Calculated properties

tetragonal Sn₂HgS₃ (I4/mmm), (110) surface, 11.5 Å film by LDA => ionization potential 4.6 eV
orthorhombic BiSeI (Pnma), (010) surface, 6.3 Å film by HSE06@PBE => ionization potential 6.1 eV [experiment: BiSeI (Pnma): ionisation energy = 6.3 eV (approximate; BiOI contamination observed on sample surface)]
monoclinic MgHg₂Te₃ (Cc), (010) surface, 6.9 Å film by HISS => ionization potential 5.7 eV
PbFCl-type YSF, (100) surface, 3.7 Å film by r2SCAN+D3(BJ)+SOC => ionization potential 6.7 eV
orthorhombic BaCaCdPAs (Cmc2₁), (010) surface, 8.6 Å film by PBEsol => ionization potential 2.4 eV
La2OSe2 (Cmc21), (110) surface, 12.0 Å film by optPBE-vdW => ionization potential 5.1 eV
monoclinic K₂SnBr₄ (C2/m), (100) surface, 6.2 Å film by N12 => ionization potential 4.9 eV
tetragonal HfZrO₄ (I4₁/amd), (110) surface, 3.6 Å film by N12 => ionization potential 5.8 eV
Y2MnAsO8 (I-4m2), (100) surface, 10.6 Å film by HSE06 => ionization potential 7.7 eV
rhombohedral ZrSe₂ (R3̄m), sheet, 1 layer by vdW-DF-cx => ionization potential 5.7 eV [experiment: ZrSe2 (P-3m1): ionisation energy = 6.12 eV (single crystal, (001) face, photoemission)]
monoclinic MgCdSSe (Cm), (010) surface, 4.2 Å film by PBEsol => ionization potential 6.3 eV
monoclinic SnGe₄Si (Cm), (010) surface, 4.1 Å film, hydrogen-capped by GAM => ionization potential 4.8 eV